{"compound": "NbTe4", "space_group": "P4/mcc", "method": "DFT-PBEsol", "density [g/cm^3]": 7.073, "mean nearest-neighbour distance [Å]": 2.862, "a-axis length [Å]": 6.465, "c [Å]": 6.779, "mean bond length at the Nb site for 8-fold coordination [Å]": 2.862, "measured": "a = 6.502, c = 6.836 Å (295 K, powder XRD)"}
{"compound": "Al5PSb2As2", "space_group": "Cm", "method": "DFT-PBEsol", "density [g/cm^3]": 3.754, "mean nearest-neighbour distance [Å]": 2.472, "a-axis length [Å]": 21.41, "lattice parameter b [Å]": 4.123, "c [Å]": 5.822, "lattice parameter β (conventional cell) [degrees]": 105.8}